PdF4 (space group Fdd2); r2SCAN+rVV10; mean atomic volume 12 Å³/atom [observed: volume 12.57 Å³/atom (diffraction)]
Al2SiO2N2 (space group P21/m); AFQMC on cohesion (with the RPA's size correction); AFQMC atomization energy per atom 6.14 eV per atom; relative correlation contribution to the cohesive energy 32 %
La9Rh2Te8 (space group R-3m); DFT-r2SCAN; formation energy from the elements -1.7 eV per atom
BaPa2O6 (space group Fm-3m); DFT-r2SCAN; mass per unit volume 7.02 g cm⁻³; decomposition energy (negative if stable) 111 meV atom⁻¹; crystal binding energy relative to isolated atoms 7.18 eV per atom
BaLa2CoS5 (space group I4/mcm); DFT-PBE; mean atomic volume 24 Å³/atom [observed: volume 23.61 Å³/atom (diffraction)]
MnFe2O4 (space group P-1); r2SCAN+U; maximum local magnetic moment 4.10 μB; net magnetization 0.61 T; ferromagnetic stabilization energy relative to the lowest competing magnetic order -205 meV per magnetic atom [observed: MnFe2O4 (Fd-3m): saturation magnetisation 0.5 T (298 K); MnFe2O4 (spinel, Fd-3m): ordered moment 4.6 μB (powder, for Mn, 4.2 K, mean over tetrahedral A site, about 81% Mn, rest Fe, neutron diffraction)]
SrSn2P2 (space group P6_3/mmc); DFT-HSE06; theoretical smallest direct gap 1.32 eV
Tl2ZnCl4 (space group I-42m); DFT-r2SCAN; mass per unit volume 4.95 g cm⁻³; decomposition energy (negative if stable) 34 meV atom⁻¹; crystal binding energy relative to isolated atoms 2.82 eV per atom
Na2Pd2Sn (space group P-3m1); PBEsol, harmonic; lowest Γ-point optical phonon frequency (PBEsol, negative if imaginary) 83 cm-1; highest Γ-point phonon frequency without LO-TO splitting (PBEsol) 208 cm-1; lowest phonon frequency at cell-doubling q-points (PBEsol, negative if imaginary) 28 cm-1; most negative phonon frequency (PBEsol, 0 if no imaginary modes) 0 cm-1; maximum lattice vibrational frequency at the PBEsol level 217 cm-1; PBEsol mean phonon frequency ⟨ω⟩ 126 cm-1
Pb2MnF6 (space group Fmm2); r2SCAN+U; maximum local magnetic moment 4.18 μB; net magnetization 0.00 T; ferromagnetic stabilization energy relative to the lowest competing magnetic order -22 meV per magnetic atom
MgSiF6 (space group Fm-3m); DFT-HSE06; theoretical energy band gap 10.0 eV
GdBiI5Br (space group P-1); r2SCAN+rVV10 (remark: the magnetic order is undecided); magnetic moment 0.9 μ_B/atom